First-principles data

## GaAl2N3 (Immm)
PBEsol+D3 results
calculated VBM–CBM gap: 2.62 eV
experimental value: GaAl2N3 (alloy, P63mc): band gap 4.87 eV (film, optical transmittance and reflectance)

## Ca2SiGeO6 (Fm-3m)
DD-r²SCANH results
calculated VBM–CBM gap: 5.57 eV

## ScGe2SbSe2S3 (Cm)
HSE06 results
calculated VBM–CBM gap: 1.24 eV

## BaOs2O6 (P-31m)
HSE06 results
calculated VBM–CBM gap: 0.00 eV

## SrMgAuSiGe (C222_1)
HSE06 results
calculated VBM–CBM gap: 0.00 eV

## Ti2IrSi5 (C222)
PBEsol results
calculated VBM–CBM gap: 0.00 eV

## In3AlP2Sb2 (Pmm2), cell parameters taken from In3AlAs2Sb2
SCAN0 results
calculated VBM–CBM gap: 1.29 eV

## Ag2CoAl3 (P4/mmm)
HISS results
calculated VBM–CBM gap: 0.00 eV

## ordered AlAs0.4P0.6 (R3m), (0001) in-plane biaxial strain of -0.75%
DD-r²SCANH results
calculated VBM–CBM gap: 2.18 eV

## VPd7 (I4/mmm), uniaxial [110] strain of +1%
HISS results
calculated VBM–CBM gap: 0.00 eV

## Mo2RhCu (Pmmm)
GAM results
calculated VBM–CBM gap: 0.00 eV

## In4AlGaN6 (Pm)
PBEsol results
calculated VBM–CBM gap: 0.17 eV

## NbNi8 (I4/mmm)
HISS results
remark: doubtful: the cell isn't fully relaxed
calculated VBM–CBM gap: 0.00 eV

## Fe6AlGaSi4 (I4/mmm), [001] axis strained by +3%, remaining dimensions unchanged
HSEsol results
calculated VBM–CBM gap: 0.00 eV

## Rb4H4TeSSe2 (Cm)
HSE06 results
calculated VBM–CBM gap: 3.62 eV

## ordered WS1.5Te0.5 (P3m1), uniaxial [11-20] strain of -1%
B1WC results
calculated VBM–CBM gap: 1.21 eV